We ran r2SCAN+U on monoclinic MnTiCl<sub>4</sub> (C2/c) and found that its maximum local magnetic moment is 4.42 μB, its μ<sub>0M</sub> is 0.00 T and its energy by which FM order is favored over the best competing order is -69 meV per magnetic atom. When MnCr2O4 (Fd-3m) is calculated with r2SCAN meta-GGA, the magnetic moment is 0.29 μ_B/atom. In experiments on it, the saturation moment per atom is 0.171 μB (spinel). We ran r2SCAN+U on orthorhombic CuVF<sub>8</sub> (P2<sub>1</sub>2<sub>1</sub>2) and found that its magnetic moment is 0.00 μ_B/atom. When monoclinic Li<sub>4</sub>Fe<sub>6</sub>O<sub>11</sub> (P2<sub>1</sub>) is calculated with r2SCAN meta-GGA, the volumetric mass density is 3.64 g/cc, the energy above the lowest-energy combination of other phases is 40 meV atom⁻¹ and the cohesion energy is 4.96 eV/atom. When orthorhombic ZnTi₂B₂ (#65) is calculated with r2SCAN meta-GGA, the volumetric mass density is 5.45 g/cc, the energy above the lowest-energy combination of other phases is 8 meV atom⁻¹, the cohesion energy is 5.42 eV/atom and the electronic density of states at the Fermi level N(E<sub>F</sub>) is 0.28 per eV per atom. We ran HSE06 hybrid DFT on tetragonal NaLiS (P4/nmm) and found that its magnetic moment is 0.00 μ_B/atom. We ran r2SCAN+rVV10 on HfI3 (P63/mcm) and found that its magnetic moment is 0.00 μ_B/atom. We ran r2SCAN meta-GGA on TiVCoB2 (Cmmm) and found that its volume is 9.9 Å3/atom. We ran r2SCAN meta-GGA on pyrite-type copper diselenide and found that its volume is 19.2 Å3/atom. In experiments on CuSe2 (Pnnm), the volume is 19.43 Å³/atom (diffraction). When OsOCl2 (Immm) is calculated with r2SCAN+rVV10, the magnetic moment is 0.00 μ_B/atom. When tetragonal NaVAs (P4/nmm) is calculated with r2SCAN meta-GGA, the maximum local magnetic moment is 1.55 μB, the μ<sub>0M</sub> is 0.00 T, the absolute value of the spin polarization at E<sub>F</sub> is 0.0 % and the energy by which FM order is favored over the best competing order is -137.6 meV per magnetic atom. We ran r2SCAN+rVV10 on tetragonal Cu<sub>2</sub>BeGeTe<sub>4</sub> (I-4) and found that its calculated E<sub>g</sub> is 0.18 eV. When tetragonal MnBi<sub>2</sub> (I4/mcm) is calculated with r2SCAN meta-GGA, the magnetic moment is 0.00 μ_B/atom. When monoclinic Mn<sub>5</sub>Fe<sub>2</sub>S<sub>8</sub> (C2) is calculated with r2SCAN+rVV10, the energy by which FM order is favored over the best competing order is -368 meV per magnetic atom. When Cd2Si7P7Te2 (P-3) is calculated with r2SCAN+rVV10, the volume is 24.0 Å3/atom. We ran r2SCAN+rVV10 on tetragonal TlBi<sub>2</sub>O<sub>4</sub>Br (P4/mmm) and found that its incompressibility is 77 GPa. When monoclinic Ac<sub>2</sub>NiVO<sub>6</sub> (C2/m) is calculated with r2SCAN+U, the calculated E<sub>g</sub> is 0.85 eV. When monoclinic MgBr<sub>2</sub>·9H<sub>2</sub>O (C2/c) is calculated with G0W0 from r2SCAN, the lowest direct r2SCAN+G0W0 bandgap is 7.90 eV and the r2SCAN-based G0W0 direct–fundamental gap difference is 0.02 eV. We ran HSE06 hybrid DFT on K2TiS3 (C2/m) and found that its calculated smallest direct band-gap energy E<sub>g</sub>,dir is 2.50 eV. We ran r2SCAN meta-GGA on Na4LiF5 (C2/m) and found that its calculated E<sub>g</sub> is 7.58 eV. When monoclinic ZrTi<sub>2</sub>S<sub>6</sub> (C2/m) is calculated with r2SCAN+rVV10, the E<sub>f</sub> is -1.59 eV/atom. We ran r2SCAN+U+rVV10 on triclinic Ca<sub>5</sub>Mn<sub>2</sub>O<sub>4</sub>(OH)<sub>8</sub> (P-1) and found that its magnetic moment is 0.00 μ_B/atom. When Li2MgBeH6 (P21/m) is calculated with r2SCAN meta-GGA, the magnetic moment is 0.00 μ_B/atom. We ran GW (G0W0 from r2SCAN) on cubic Cu<sub>3</sub>TaTe<sub>4</sub> (copper tantalum telluride) (P-43m) (start: r²SCAN) and found that its calculated E<sub>g</sub> is 1.80 eV.